Calculated properties

Within r²SCAN, Ag3Ga2AlSeS5 (P1) is found to have an E_form of -0.71 eV atom⁻¹.
In2GaTeSe2 (Cm) was studied in rev-vdW-DF2, where its atomic volume equals 30.2 Å^3/atom.
A lanthanum substitutional on barium (next to 5 Ba and 4 Ga) in Ba4AuGa (P4/mmm) (site fraction 1/16) was studied in HSE, where its density of electronic states g(E) within roughly 0.4 eV on either side of the Fermi level equals 0.832 states/eV per atom.
Within PBEsol+D3, a neutral gallium vacancy in Na2Ga2SSe3 (C2) (vs. pure elements, 48 atoms/cell) (remark: doubtful: it includes the strain energy of another functional's geometry) is found to have a ΔEf of 3.67 eV.
Within HSE, a cadmium substitutional on zinc in zinc-blende ZnO (site fraction 1/16) (remark: doubtful: it includes the strain energy of another functional's geometry) is found to have an energy of substitution of 1.23 eV.
Within N12-SX, the (100) surface of K4AgCl5 (I4) (19.1 Å film) is found to have an electron affinity of 1.66 eV.
Within r²SCAN, PdTl2BrCl5 (I4mm) is found to have an atomic volume of 26.9 Å^3/atom.
A calcium substitutional on silver in AgAlS2 (P3m1) (site fraction 1/9) was studied in GGA-PBEsol, where its computed largest energy gap near the Fermi level equals 1.593 eV and its computed HOMO-LUMO energy gap ΔEHL equals 0.000 eV. Measurements on undoped AgAlS2 (I-42d) find a band gap of 3.13 eV (single crystal, room-temperature gap).
The (10-10) surface of Hf3Rh2PdAl3 (P-62m) (12.3 Å film) was studied in HSE, where its density of electronic states g(E) within roughly 0.2 eV on either side of the Fermi level equals 0.503 states/eV per atom.
Within HSE, a neutral rhodium-on-palladium antisite defect in RhPdO2 (R-3m) (calculated in a cell of 28 atoms) is found to have a density of electronic states g(E) within roughly 0.4 eV on either side of the Fermi level of 0.091 states/eV per atom.
the NiAs-type CoS(10-10) surface (film thickness 5.7 Å) was studied in GGA-PBEsol, where its work function Φ equals 5.31 eV. Measurements on CoS (P63/mmc) find a work function of 4.21 eV (powder, UPS).
Within HSE, a neutral aluminum vacancy (site 1 of 2) in MgLa12Al3 (P4/mmm) (calculated in a cell of 32 atoms) is found to have a density of electronic states g(E) within roughly 0.4 eV on either side of the Fermi level of 1.111 states/eV per atom.
Zr5Ru (C2/m) was studied in PET-OMat-S (machine-learned potential), where its atomic volume equals 21.2 Å^3/atom.
Sc2SbTe (R-3m) was studied in TASK, where its density of electronic states g(E) within roughly 0.2 eV on either side of the Fermi level equals 0.507 states/eV per atom and its mean Fermi velocity ⟨vF⟩ equals 4.961 10⁵ m/s.
As substituting for Si in Cu7Si (Fm-3m) (1 in 4) was studied in r²SCAN, where its lattice parameter a equals 7.194 Å, its doped-site bond distance d_avg, averaged over the 12 nearest neighbours equals 2.590 Å and its relative change in volume per atom equals 1.157 %.
the CoAg2Cu3(10-10) surface (P-3m1) (film thickness 6.9 Å) was studied in r²SCAN, where its density of electronic states g(E) within roughly 0.2 eV on either side of the Fermi level equals 0.412 states/eV per atom, its spin polarization around the Fermi energy equals -28.10 % and its largest local magnetic moment (spin contribution) equals 2.055 μB.
Ca2Cu3O5 (Cmmm) was studied in SevenNet-l3i5 (machine-learned potential), where its atomic volume equals 12.1 Å^3/atom.
Within r²SCAN, a neutral tellurium-on-selenium antisite defect in K2PbSeTe (P2_1/m) (calculated in a cell of 40 atoms) is found to have an average outward displacement of the defect's nearest neighbors of 0.131 Å and a maximum atomic displacement in the host lattice of 0.169 Å.
An iron substitutional on gold (next to 9 Au and 3 Sn) in zeta′-Au5Sn (site fraction 1/20) was studied in r²SCAN (remark: doubtful: the k-mesh, or the interpolation on it, may be too coarse), where its lattice parameter a equals 5.093 Å and its unit cell dimension c equals 14.60 Å.
the MgCd2STe2(11-20) surface (P3m1) (film thickness 6.6 Å) was studied in HSEsol, where its computed Eg (direct) equals 2.555 eV.
LaCrS3 (Pnma) was studied in optB88-vdW, where its magnetic moment equals 0.60 μ_B/atom.
Al2BP2As (P3m1) was studied in TPSS, where its harmonic average of the effective mass of holes over crystal directions equals 0.281 m_e.
Within vdW-DF-C09, TiIrCoSi (F-43m) (remark: not the ground state) is found to have a largest local magnetic moment (spin contribution) of 1.420 μB.
A rhenium substitutional on molybdenum in Ta7Mo (P4/mmm) (site fraction 1/4) was studied in HSE, where its energy of substitution equals -0.85 eV.
Within HSE, the ZrTiCu(110) surface (I4mm) (film thickness 8.6 Å) is found to have a computed band-gap energy of 0.00 eV.
Within HISS, the Sr2PdAg(110) surface (Fm-3m) (film thickness 10.6 Å) (remark: doubtful: it includes the strain energy of another functional's geometry) is found to have an E_surf of 0.47 J m⁻².
Within v2-sregTM, CaRuBN (P4/nmm) is found to have a density of electronic states g(E) within roughly 0.2 eV on either side of the Fermi level of 0.505 states/eV per atom.
Within r²SCAN, a neutral hafnium vacancy (site 2 of 2) in HfTaNbN3 (P3m1) (calculated in a cell of 48 atoms) is found to have an average outward displacement of the defect's nearest neighbors of 0.038 Å and a maximum atomic displacement in the host lattice of 0.072 Å.
A neutral nitrogen vacancy (next to 6 Sc) in YSc4AlN6 (Pm) (calculated in a cell of 24 atoms) was studied in HSE, where its computed largest energy gap near the Fermi level equals 0.555 eV and its computed HOMO-LUMO energy gap ΔEHL equals 0.000 eV.
Within r²SCAN, a neutral magnesium-on-hafnium antisite defect (site 2 of 2) in MgHf3Pd12 (P4/mmm) (calculated in a cell of 32 atoms) is found to have a density of electronic states g(E) within roughly 0.4 eV on either side of the Fermi level of 0.504 states/eV per atom.
Within HSE, Ba3CaRu4O12 (Amm2) (remark: doubtful) is found to have a magnetic moment of 0.40 μ_B/atom.
AlB6N4P3 (R3m) was studied in GFN1-xTB (tight binding), where its computed largest energy gap near the Fermi level equals 0.252 eV and its computed HOMO-LUMO energy gap ΔEHL equals 0.252 eV.